Calculated properties

At the G0W0 from HSE06 level, KAg2SbS4 (space group I-42m) (on the r2SCAN+rVV10 structure) shows a calculated E_g (direct) of 2.78 eV.
According to HSE06, Fe1 Na1 S3 V1 (space group P2_1/m, no. 11) has a calculated E_g (direct) of 1.65 eV.
According to G0W0 from r2SCAN, KV2O4(IO3)3 (space group Ima2) (on the r2SCAN structure) has a calculated E_g (direct) of 3.09 eV.
According to GW (G0W0 from r2SCAN), Ag1 O7 Se2 Ta1 (space group Cmcm, no. 63) has a calculated E_g (direct) of 4.61 eV, a Z(VBM) of 0.76, a QP weight at the CBM of 0.80, a bandgap calculated with spin–orbit coupling (SOC) of 4.51 eV and a calculated SOC-corrected minimum direct gap of 4.53 eV. When it is measured, the band gap is 3.55 eV (powder, 295 K, diffuse reflectance).
According to GW (G0W0 from r2SCAN), Zn3InAlO6 (space group R3m) has a calculated E_g (direct) of 3.83 eV, a bandgap calculated with spin–orbit coupling (SOC) of 3.82 eV and a calculated SOC-corrected minimum direct gap of 3.82 eV.
At the GW (G0W0 from r2SCAN) level, Zr2NiRuSb2 (space group I-42d) shows a calculated E_g (direct) of 1.05 eV, a bandgap calculated with spin–orbit coupling (SOC) of 0.79 eV and a calculated SOC-corrected minimum direct gap of 1.04 eV.
According to GW (G0W0 from r2SCAN), Ag2ZnSnS4 (space group I-42m) has a calculated E_g (direct) of 1.55 eV, a bandgap calculated with spin–orbit coupling (SOC) of 1.53 eV and a calculated SOC-corrected minimum direct gap of 1.53 eV.
According to GW (G0W0 from HSE06), AgHg2InS4 (space group I-42m) has a calculated E_g (direct) of 1.24 eV, a bandgap calculated with spin–orbit coupling (SOC) of 1.22 eV and a calculated SOC-corrected minimum direct gap of 1.22 eV.
At the G0W0 from r2SCAN, plus r2SCAN's shift by spin-orbit coupling level, CsCuS6 (space group P-1) (on the r2SCAN+rVV10 structure) shows a calculated E_g (direct) of 2.36 eV. Experiment gives it a band gap of 2.2 eV.
According to r2SCAN, Ca5 Ge2 Sb1 (space group I4/mcm, no. 140) has a calculated E_g (direct) of 0.44 eV and a bandgap calculated with spin–orbit coupling (SOC) of 0.32 eV.
At the GW (G0W0 from HSE06) level, CuHgInTe3 (space group Cm) shows a calculated E_g (direct) of 0.68 eV.
According to G0W0 from HSE06, pyrochlore yttrium dititanate (geometry: r2SCAN) has a calculated E_g (direct) of 5.05 eV.
According to GW (G0W0 from r2SCAN), Ag1 As1 O3 (space group C2/m, no. 12) has a calculated E_g (direct) of 2.60 eV, a Z(VBM) of 0.77, a QP weight at the CBM of 0.82, a bandgap calculated with spin–orbit coupling (SOC) of 2.58 eV and a calculated SOC-corrected minimum direct gap of 2.58 eV.
At the r2SCAN level, Co5 Ga1 S8 (space group F-43m, no. 216) shows a calculated E_g (direct) of 0.40 eV.
According to HSE06, O6 Re1 Sr2 Y1 (space group P2_1/c, no. 14) has a calculated E_g (direct) of 1.61 eV.
At the HSE06 level, Sr4PSe2 (space group Cmcm) shows a calculated E_g (direct) of 0.64 eV.
According to HSE06, Bi1 Ce1 Li2 S4 (space group P2/m, no. 10) has a calculated E_g (direct) of 2.84 eV.
At the r2SCAN level, BaRuV2O8 (space group C2/m) shows a calculated E_g (direct) of 0.24 eV.
According to HSE06, ferrous chloride (FeCl2) (space group C2/m, no. 12) has a calculated E_g (direct) of 3.06 eV.
According to r2SCAN, Cu2 La1 O4 (space group I4_1/a, no. 88) has a calculated E_g (direct) of 0.48 eV.
According to GW (G0W0 from r2SCAN), Cu3VSeS3 (space group R3m) has a calculated E_g (direct) of 2.19 eV, a bandgap calculated with spin–orbit coupling (SOC) of 1.83 eV and a calculated SOC-corrected minimum direct gap of 2.19 eV.
At the GW (G0W0 from r2SCAN) level, BaIrF6 (space group R-3) shows a calculated E_g (direct) of 3.18 eV, a Z(VBM) of 0.70 and a QP weight at the CBM of 0.68.
According to evGW0, chalcopyrite silver gallium selenide (space group I-42d, no. 122) (geometry: r2SCAN) has a calculated E_g (direct) of 1.81 eV. In the lab, it shows a band gap of 1.83 eV.
At the GW (G0W0 from r2SCAN) level, Ag2 Mg1 Se4 Sn1 (space group I-4, no. 82) shows a calculated E_g (direct) of 1.59 eV, a bandgap calculated with spin–orbit coupling (SOC) of 1.56 eV and a calculated SOC-corrected minimum direct gap of 1.56 eV.
According to GW (G0W0 from r2SCAN), C2 Pd1 Rb2 (space group P-3m1, no. 164) has a calculated E_g (direct) of 2.88 eV, a bandgap calculated with spin–orbit coupling (SOC) of 2.80 eV and a calculated SOC-corrected minimum direct gap of 2.80 eV. In experiments on it, the smallest direct gap is 2.77 eV (powder, diffuse reflectance) and the optical gap is 2.77 eV (at the absorption edge's inflection point, at an unstated temperature, by diffuse reflectance, on a powder).
At the HSE06 level, F6 Mn1 Pd1 (space group R-3, no. 148) shows a calculated E_g (direct) of 3.35 eV.
According to HSE06, Ba4 Fe3 O10 (space group Cmce, no. 64) has a calculated E_g (direct) of 1.01 eV.
At the GW (G0W0 from r2SCAN) level, full-Heusler Fe2TaAl (space group Fm-3m, no. 225) shows a calculated E_g (direct) of 0.68 eV, a Z(VBM) of 0.70, a bandgap calculated with spin–orbit coupling (SOC) of 0.59 eV and a calculated SOC-corrected minimum direct gap of 0.63 eV.
At the GW (G0W0 from r2SCAN) level, Al1 Cu2 Ga1 S2 Se2 (space group C2, no. 5) shows a calculated E_g (direct) of 2.23 eV, a bandgap calculated with spin–orbit coupling (SOC) of 2.22 eV and a calculated SOC-corrected minimum direct gap of 2.22 eV.
At the evGW0 level, jeppeite (potassium hexatitanate) (geometry: r2SCAN) shows a calculated E_g (direct) of 5.05 eV. Experimentally, it has a band gap of 3.5 eV (powder).
According to HSE06, Cl18 Sc1 Ta6 (space group R-3, no. 148) has a calculated E_g (direct) of 0.71 eV and a bandgap calculated with spin–orbit coupling (SOC) of 0.69 eV.
At the HSE06 level, Ba1 Fe1 Pr2 S5 (space group I4/mcm, no. 140) (remark: 4f levels left out) shows a calculated E_g (direct) of 1.76 eV.